* tetragonal MgCdTe2 (110) in #122: r2SCAN+rVV10 surface energy 0.42 J/m²
* monoclinic Al2Se3 in #9: the study of doping limits (r2SCAN, against HSE06's band edges) n-type doping limit below the conduction-band bottom 0.47 eV, p-type doping limit above the valence-band top -0.09 eV, higher doping limit 0.47 eV
* Heusler Co2MnGa: DFT-r2SCAN formation energy -0.22 eV per atom; vs experiment: formation enthalpy = -120 kJ/mol (powder, 298 K, high-temperature direct synthesis calorimetry)
* triclinic Sr3Ga4O9 in #2: DFT-r2SCAN computed band gap 3.55 eV
* monoclinic Mn3Ga4 (11-2) in #12: DFT-r2SCAN (remark: on (11−2), O next to Mn, H to Ga and Mn) barrier to splitting adsorbed H2O in r2SCAN 1.05 eV, barrier to splitting gaseous H2O in r2SCAN 0.41 eV, transition-state energy for splitting H2O in r2SCAN 0.407 eV
* orthorhombic CePtSi2 in #63, v_{Pt}^0 center, Pt-rich: DFT-r2SCAN formation energy 3.67 eV
* rhombohedral Sb8Se3 in #166: r2SCAN+D4 elongation of the equilibrium shape 1, flatness of the equilibrium shape 2.27, share of the equilibrium shape on its main form of face 52 %, mean surface energy of the equilibrium shape 0.30 J/m², formation energy of a 5 nm particle -0.023 eV per atom, sphericity of the equilibrium shape 0.78
* triclinic Y17Zr6VO36 in #1: DFT-HSE06 computed band gap 1.41 eV
* Cd2ZnSe3 in Imm2: the study of doping limits (r2SCAN+rVV10, against HSE06's band edges) n-type doping limit below the conduction-band bottom -0.62 eV, p-type doping limit above the valence-band top -0.29 eV, lower doping limit -0.62 eV
* delafossite LaCuO2 in #166: DFT-r2SCAN density 5.38 g/cm³, energy above competing phases 19 meV/atom, cohesive energy 5.87 eV/atom
* NaSi2N3 in Cmc21: DFT-HSE06 computed band gap 5.77 eV
* monoclinic Bi5Ga2O12 in #12: DFT-r2SCAN elongation of the equilibrium shape 1.06, flatness of the equilibrium shape 1.18, share of the equilibrium shape on its main form of face 37 %, mean surface energy of the equilibrium shape 0.489 J/m², formation energy of a 5 nm particle -1.304 eV per atom, sphericity of the equilibrium shape 0.90